First-principles data

Compound; Space group; System; Method; Remark; Result; experiment
ordered Sb2Se0.5S1.5Te; Pm, No. 6; -; PBE+D3(BJ); -; mean electron effective mass 0.23 electron masses; -
WMoS2Te2; Cm; -; PET-OMAD-S+D3(BJ) (machine-learned potential); -; formation energy -0.58 eV per atom; -
ordered WS1.25Se0.75; Cm, No. 8; substitutional Sb on the W site (SbW) (site 2 of 4), x_Sb = 25%; PBE+D3(BJ); -; calculated gap between filled and empty levels 0.000 eV; -
PdPtCd4Zn2; Pmm2, No. 25; neutral Zn monovacancy (VZn) (next to 8 Cd, 2 Pd and 2 Zn), 32 atoms/cell; PBE; -; density of states within about 0.4 eV of the Fermi level 0.348 states/eV per atom; -
wurtzite InN; P63mc; Ge substituting for N, 1 in 18; PBE; -; "lattice constant a 3.614 Å; lattice constant c 5.900 Å; mean distance from the doped site to its 4 nearest neighbours 2.523 Å; change in volume per atom 3.821 %"; -
Mn3Se2Te; P-3m1, No. 164; substitutional Bi on the Te site (BiTe), substitution level 1/6; LDA; doubtful; "net spin moment of the cell 0.106 μB; largest spin moment on one atom 4.413 μB"; -
PdIr3Co12; P-6m2, No. 187; -; r2SCAN; -; "density of states within about 0.4 eV of the Fermi level 0.821 states/eV per atom; spin polarisation near the Fermi level -49.26 %; largest spin moment on one atom 2.005 μB"; -
alpha-anhydrous cadmium sulfate; -; -; r2SCAN+D3(BJ); -; volume 12.0 Å³ per atom; volume = 12.12 Å³/atom (diffraction)
FeCl2; R-3m; sheet, 3 layers; LDA; -; net magnetic moment 1.33 μB per atom; -
beta-H2NiO2; -; -; rev-vdW-DF2; -; "lattice constant a 3.143 Å; lattice constant c 4.445 Å; density 4.049 g/cm³; mean distance to the nearest neighbour 1.198 Å; mean spacing of the layers 4.445 Å"; a = 3.108 Å (β, powder, X-ray diffraction), density = 3.948 g/cm³ (β)
Fe3CoPtNi; P4mm, No. 99; -; LDA; -; "density of states within about 0.4 eV of the Fermi level 1.027 states/eV per atom; spin polarisation near the Fermi level -46.63 %; largest spin moment on one atom 2.690 μB"; -
Co3Ag3Sn2; Pmm2, No. 25; -; PBE; -; "density of states within about 0.4 eV of the Fermi level 0.980 states/eV per atom; spin polarisation near the Fermi level -58.82 %; largest spin moment on one atom 1.431 μB"; -
Ga2AlN3; I-4m2; neutral N vacancy (next to 2 Al and 2 Ga), 30-atom cell; revPBE+D3(BJ); -; "calculated widest gap near the Fermi level 2.242 eV; calculated gap between filled and empty levels 0.000 eV"; Ga2AlN3 (alloy, P63mc): band gap = 4.09 eV (film, photoluminescence peak)
SnHfO3; R-3, No. 148; sheet, 2-layer; r2SCAN+rVV10; -; electron affinity 2.53 eV; -
Ru2HgSi(1 1 0) surface; P4/mmm, No. 123; d_slab = 4.1 Å; PBEsol; -; surface energy 1.96 J/m²; -
ordered AlP0.75As0.25; Pm, No. 6; substitutional S on the P site (SP) (site 1 of 3), substitution level 1/12; r2SCAN; -; "calculated widest gap near the Fermi level 2.016 eV; calculated gap between filled and empty levels 0.000 eV"; -
Cd3ZnTe2Se2; Cmm2; -; PBE; -; "transverse speed of sound in a polycrystal 1.714 km/s; elastic Debye temperature 181.7 K"; -
WC-type tantalum(IV) carbide(11-20) surface; -; d_slab = 6.1 Å; PBEsol; -; calculated band gap 0.00 eV; -
BiSb3Se2Te4; -; neutral Se vacancy (next to 2 Bi and 4 Sb) in a sheet, 20-atom cell; PBE0@PBE; doubtful; calculated widest gap near the Fermi level 1.004 eV; -
hcp aluminium(10-10) surface; P6_3/mmc, No. 194; d_slab = 9.8 Å; PBEsol; -; surface energy 0.96 J/m²; Al (phase not stated): mean surface energy = 1.08 J/m² (at melting point)
zinc-blende AlP; F-43m; Pb substituting for Al, 1 in 16; PBE0; -; "calculated widest gap near the Fermi level 1.833 eV; calculated gap between filled and empty levels 0.000 eV"; undoped AlP (F-43m): band gap = 2.5 eV (0 K)
GeSi4C; P3m1, No. 156; neutral interstitial O (O_i), 24 atoms/cell; optB86b-vdW; -; density of states within about 0.4 eV of the Fermi level 0.090 states/eV per atom; -
NaCuO; I4/mmm, No. 139; neutral Cu monovacancy (VCu), 36 atoms/cell; PBEsol+U+D3; -; "net spin moment of the cell 1 μB; largest spin moment on one atom 0.203 μB"; -
LaY; P3m1, No. 156; -; r2SCAN; -; volume 35.2 Å³ per atom; -